DFT results

Formula & Space group & System & Method & Computed band-gap energy [eV] & lab value \\
\hline
YZrNO$_2$ & Pmma & - & rSCAN & 1.29 & - \\
InGa$_3$PAs$_3$ & Pmm2 & -3% uniaxial strain along [010] & HSE03 & 0.77 & - \\
T2-MgAl2C2 & P-3m1 & - & HSE06 & 2.52 & - \\
Zn$_2$SbBr & P3m1 & - & r2SCAN+rVV10 & 0.00 & - \\
SnGe$_3$SSe$_3$ & Pm & +1.5% uniaxial strain along [001] & LDA & 0.50 & - \\
TeMoO$_6$ & P4/mmm & - & r2SCAN & 0.00 & - \\
alpha-NaFeO2-type KBiS$_2$ & - & on the lattice of TlBiS2 & PBE0@PBE & 2.75 & KBiS2 (R-3m): optical gap 1.55 eV (at room temperature, by diffuse reflectance, on a powder) \\
ScNbTe$_4$ & P-6m2 & - & r2SCAN+SOC & 0.00 & - \\
CdZn$_3$O$_4$ & Cm & - & PBE+D3 & 0.35 & CdZn3O4 (alloy, P63mc): band gap 2.46 eV (film, near-band-edge luminescence) \\
1T-SnSSe & - & - & HSE06@PBE & 1.40 & SnSSe (alloy, P-3m1): band gap 1.59 eV (nanostructure, diffuse reflectance) \\
cubic Ag$_2$O & - & +1.6% biaxial strain in the (110) plane & PBEsol & 0.00 & unstrained Ag2O (Pn-3m): band gap 1.2 eV (approximate value) \\
AgHF2 & R-3m & - & GW (G0W0@PBE) & 4.59 & - \\